DFT results

With LDA, we obtain for CeOTe in F-43m a volume per atom of 23.7 Å³/atom. With PBEsol, we obtain for K3ClI2 in P-3m1 (under biaxial strain of +1.2% in the (11-20) plane) a volume per atom of 39.0 Å³/atom. Calculations on the hafnium zirconium nitride HfZrN2 in Pmma with PET-MAD-S 1.6 (machine-learned potential) yield a volume per atom of 11.8 Å³/atom. With MACE-MPA-0 (machine-learned potential), we obtain for the vanadium niobium oxide VNbO4 in Cmmm (under biaxial strain of +3.6% in the (001) plane) a volume per atom of 12.2 Å³/atom. With LDA, we obtain for the indium gallium aluminum oxide In2GaAlO6 in P-6m2 a volume per atom of 11.0 Å³/atom. With LDA, we obtain for Al6N2As3Sb in P3m1 a volume per atom of 18.7 Å³/atom. With MACE-MPA-0 (machine-learned potential), we obtain for the aluminum niobium carbide AlNbC2 in R-3m a volume per atom of 10.8 Å³/atom. Calculations on the cadmium tin oxide CdSnO2 in I4mm with LDA yield a volume per atom of 17.5 Å³/atom. Calculations on the zirconium molybdenum hydride ZrMoH in Amm2 with PBEsol yield a volume per atom of 13.0 Å³/atom. Calculations on Ge5C in Imm2 with LDA yield a volume per atom of 18.5 Å³/atom. With MACE-MPA-0 (machine-learned potential), we obtain for the magnesium cadmium zinc oxide MgCdZn4O6 in P3m1 (uniaxially strained by +1.5% along [1-100]) a volume per atom of 13.1 Å³/atom. Calculations on Ag3Ni3In2Sb2 in Pmm2 with PBEsol yield a volume per atom of 18.7 Å³/atom. With r2SCAN, we obtain for the tantalum titanium silicide TaTi2Si6 in C222 a volume per atom of 14.1 Å³/atom. Calculations on intermetallic HgBi3 in I4/mmm with PBE yield a volume per atom of 30.4 Å³/atom. With PBE, we obtain for intermetallic KV6Au4 in Fddd a volume per atom of 18.8 Å³/atom. Calculations on siderite (FeCO3) in R-3c (+3% uniaxial strain along [1-100]) with PBEsol yield a volume per atom of 9.5 Å³/atom. Experiment gives unstrained FeCO3 (R-3c) a volume of 9.77 Å³/atom (diffraction). With PBE, we obtain for Sr2NaAsCl2 in P-6m2 a volume per atom of 30.4 Å³/atom. Calculations on In2Ag2AsF in P4mm (P = 10 GPa) with LDA yield a volume per atom of 16.9 Å³/atom. Calculations on AlGa3As3Sb in Cm (uniaxially strained by +0.8% along [001]) with r2SCAN yield a volume per atom of 24.4 Å³/atom. Calculations on Na2PtO2 in Immm (-2.4% biaxial strain in the (001) plane) with PET-OMAD-S (machine-learned potential) yield a volume per atom of 13.3 Å³/atom. In the lab, unstrained Na2PtO2 (Immm) shows a volume of 13.71 Å³/atom (diffraction). Calculations on intermetallic PtNiCu2Al4 in Pmmm (under biaxial strain of +1% in the (001) plane) with MACE-MPA-0 (machine-learned potential) (remark: doubtful: it relaxed to a cell whose proportions differ from the given one's by over 8%) yield a volume per atom of 13.4 Å³/atom. With r2SCAN, we obtain for zinc manganese oxide in I4_1/a (remark: not the ground state) a volume per atom of 10.7 Å³/atom. When ZnMn2O4 (I41/amd) is measured, the volume is 10.80 Å³/atom (diffraction). Calculations on 4H-zinc(II) sulfide (relaxed from P63mc polymorph 1) with PET-OMAD-S (machine-learned potential) yield a volume per atom of 19.2 Å³/atom. Measurements on it find a volume of 19.81 Å³/atom (4-layer polytype, diffraction). With PET-OMat-S+D3(BJ) (machine-learned potential), we obtain for the magnesium zinc oxide MgZnO2 in P3m1 (under biaxial strain of +0.8% in the (0001) plane) a volume per atom of 12.1 Å³/atom.